DFT results

Q: What does MACE-MPA-0 (machine-learned potential) give for MoAl2 (I4/mmm) (remark: without LO-TO splitting)?
A: The top optical phonon is 263 cm-1.

Task: estimate the PET-OMAD-S+D3(BJ) (machine-learned potential) result for GaAl2As3 (P3m1) (+0.8% uniaxial strain along [1-100]).
Answer: energy relative to the unstrained cell 0.417 meV/atom and uniaxial stress, positive in tension 0.771 GPa

Q: What does DFT-PBEsol give for ordered Zr₀.₅Ti₀.₅O₂ (No. 13)?
A: The volume is 12.8 Å³/atom.

Task: estimate the DFT-PBE result for ferroelectric LiNbO₃ (No. 161) (+2.4% uniaxial strain along [0001], other dimensions held).
Answer: hole mass (harmonic mean over directions) 2.117 m_e, energy relative to the unstrained cell 3.636 meV/atom and uniaxial stress, positive in tension 4.888 GPa

Task: estimate the PET-OMat-S (machine-learned potential) result for Eu₂HgAl (No. 225).
Answer: longitudinal speed of sound in a polycrystal 2.816 km/s, transverse speed of sound in a polycrystal 1.620 km/s and elastic Debye temperature 175.1 K

Q: What does DFT-PBE give for ordered Hf₂Al₀.₅Ga₀.₅ (No. 124)?
A: The energy of formation is -0.33 eV/atom.

Q: What does DFT-PBEsol give for LiCu₃Al₄O₈ (No. 5) (-1% biaxial strain in the (010) plane)?
A: The longest distance from Cu to its first shell of neighbours is 1.916 Å and the strain normal to the (010) plane is 1.205 %.

Q: What does DFT-PBEsol give for Sr2TiNbO6 (P4/mmm) (-1.2% uniaxial strain along [001])?
A: The density of states within about 0.2 eV of the Fermi level is 0.189 states/eV per atom, the energy relative to the unstrained cell is 1.931 meV/atom and the uniaxial stress, positive in tension is -4.085 GPa.

Q: What does DFT (LDA) give for ordered Sn₀.₇₅Ge₀.₂₅O (No. 8) (remark: doubtful: it includes the strain energy of another functional's geometry)?
A: The energy of formation is -1.33 eV/atom.

Q: What does DFT-PBE give for Pt₃CoGeSi₃ (No. 6)?
A: The density is 11.27 g/cm³, the mean distance to the nearest neighbour is 2.402 Å, the lattice constant a is 5.505 Å, the lattice constant b is 3.567 Å, the lattice constant c is 6.012 Å and the β of the conventional cell is 90.71 °.

Task: estimate the PET-MAD-S 1.6 (machine-learned potential) result for Ge₂Si (No. 156) (+0.75% uniaxial strain along [11-20]).
Answer: energy relative to the unstrained cell 0.344 meV/atom and uniaxial stress, positive in tension 0.758 GPa

Q: What does DFT (LDA) give for RbTaO3 (Amm2)?
A: The energy of formation is -2.95 eV/atom.

Q: What does PBE+U give for KFeTe2O6 (P63mc)?
A: The largest spin moment on one atom is 4.320 μB.

Q: What does HSE06@PBE give for ordered Cd₀.₂₅Zn₀.₇₅S (No. 156) (+1.5% biaxial strain in the (10-10) plane)?
A: The calculated band gap is 2.35 eV.
Experimentally, Cd0.25Zn0.75S (alloy, P63mc) has a band gap of 3.2 eV (film, optical absorption).

Q: What does PBE+D3(BJ) give for CdPTe₃ (No. 12) (-1.5% uniaxial strain along [100]) (remark: doubtful: the gap is so narrow that the bands may be inverted)?
A: The mean electron mass is 0.32 m_e.

Q: What does PET-OMat-S (machine-learned potential) give for TiWC (No. 156) (remark: without LO-TO splitting)?
A: The top optical phonon is 669 cm-1.